DFT results

We ran rigid-ion Morse (force field) on SnO₂ (tin dioxide) in C2 ((001) biaxial strain, ε = +2%) and found that its V/N is 32.2 Å3/atom. As measured, unstrained SnO2 (P42/mnm) has a volume of 11.92 Å³/atom (diffraction).
We ran PBE+D3 on AlBNP in P-6m2 and found that its V/N is 14.9 Å3/atom.
When AlGaCO in P3m1 (at a pressure of 15 GPa) is calculated with GGA-PBEsol, the V/N is 11.0 Å3/atom.
We ran optB88-vdW on SnGeSSe in Pmc2₁ ((001) biaxial strain, ε = +1%) and found that its V/N is 26.6 Å3/atom.
When CdPb₃Se₄ in C2/m ((100) biaxial strain, ε = +1.5%) is calculated with PET-MAD-S 1.6 (machine-learned potential), the V/N is 28.2 Å3/atom.
We ran GGA-PBE on InSb (indium antimonide) ((111) biaxial strain, ε = +2%) and found that its V/N is 37.6 Å3/atom. Measurements on unstrained InSb (F-43m) find a volume of 33.98 Å³/atom (diffraction).
When cubic CsPbBr3 in Pm-3m (-3% uniaxial strain along [110]) is calculated with r2SCAN meta-GGA, the V/N is 41.4 Å3/atom. In the lab, unstrained CsPbBr3 (Pm-3m) shows a volume of 40.45 Å³/atom (diffraction).
When β-gallium(II) sulfide ((0001) biaxial strain, ε = +1.5%) is calculated with PET-MAD-S 1.6+D3(BJ) (machine-learned potential), the V/N is 21.9 Å3/atom. Measurements on unstrained GaS (P63/mmc) find a volume of 21.57 Å³/atom (diffraction).
When Hg₂SSe in P-4m2 is calculated with GGA-PBE (remark: doubtful), the V/N is 28.9 Å3/atom.
We ran GGA-PBEsol on ZnS (zinc sulphide) in P6₃mc (starting from P63mc structure 1) and found that its V/N is 19.2 Å3/atom. Experimentally, it has a volume of 19.78 Å³/atom (16-layer polytype, diffraction).
We ran r2SCAN meta-GGA on Al₄RhRu₃ in P4/mmm (P4/mmm chemical order, 33% hetero-pairs) and found that its V/N is 13.2 Å3/atom.
We ran PET-OMat-S (machine-learned potential) on Sn₃Ag₅Au₄ in P3m1 and found that its V/N is 19.8 Å3/atom.
We ran PET-OMat-S (machine-learned potential) on FePtNi2 in Pmmm and found that its V/N is 12.4 Å3/atom.
When YSc₄N₅ in R-3m is calculated with GGA-PBE, the V/N is 12.2 Å3/atom.
We ran GGA-PBE on LiCuS in P63/mmc (+3% biaxial strain in the (0001) plane) and found that its V/N is 15.6 Å3/atom.
When Sn₃WS₃Se₅ in P3m1 is calculated with DFT-LDA, the V/N is 22.1 Å3/atom.